formula  space group  case  functional  result  measured
Co3AsTe4  I-42m  -  HSE12s  DOS within ~0.2 eV of E_F 0.470 states/eV per atom; spin polarization near the Fermi level -91.68 %; largest single-site spin moment (m_max) 2.716 μ_B  -
Sr2SnI6  C2/m, #12  -1.5% biaxial strain in the (001) plane  HSE06+D3(BJ)  calculated min. direct gap 3.166 eV; strain-induced change in total energy 1.686 meV atom⁻¹; mean in-plane stress (negative in compression) -0.439 GPa  -
GaAl5N3As3  P3m1  -  r²SCAN  DOS within ~0.4 eV of E_F 0.062 states/eV per atom  -
BaBeSnO4  Cm, #8  -  HSE06  crystallographic density D_x 4.884 g cm⁻³; ⟨d_NN⟩ 1.806 Å; lattice parameter along the a axis 9.225 Å; lattice parameter b 5.609 Å; c-axis length 5.277 Å; lattice parameter β (conventional cell) 125.0 °  -
Mg4ZnSe2Te3  R3m  -  HSE06  calculated min. direct gap 1.932 eV; orientationally averaged effective hole mass (harmonic average) 0.494 m_0  -
Na2AuBr  Fm-3m, #225  -  HSEsol  atomic volume 24.0 Å3/atom  -
TaFe2In  Fm-3m  -  r²SCAN  calculated min. direct gap 0.244 eV  -
MgZn5S5Se  Cm  -  LDA  electron band mass 0.16 m_0  -
Ni2B  I4/mcm, #140  at 3 GPa  HSE06  atomic volume 8.4 Å3/atom  Ni2B (I4/mcm) at ambient pressure: volume = 8.82 Å³/atom (diffraction)
Sr2CdBi2  Cmc2_1, #36  -  HSE12s  calculated min. direct gap 0.497 eV  -
Hf3NbGa2N2  P3m1, #156  -  PBEsol  E_f -1.12 eV per atom  -
Al  I4/mmm, #139  -  HSE06  DOS within ~0.2 eV of E_F 0.366 states/eV per atom  -